Computed values

Within SevenNet-l3i5 (machine-learned potential), CuAg3Zn2Si2Te8 in C2 is found to have a volume of 29.8 Å³/atom. Within HSE06+D3(BJ), Ga2Te5 in C2/m is found to have a volume of 29.4 Å³/atom. Within MGGAC, the point defect Zn(Cd) in orthorhombic CdP₂ (1 in 8) is found to have a calculated widest gap near the Fermi level of 1.869 eV and a calculated gap between filled and empty levels of 1.869 eV. When undoped CdP2 (P43212) is measured, the band gap is 2.02 eV (single crystal, 293 K). Mg₂Rh₅CoB₂ in P4/mbm was studied in r2SCAN, where its density of states within about 0.4 eV of the Fermi level equals 0.404 states/eV per atom, its spin polarisation near the Fermi level equals -22.67 % and its largest spin moment on one atom equals 2.324 μB.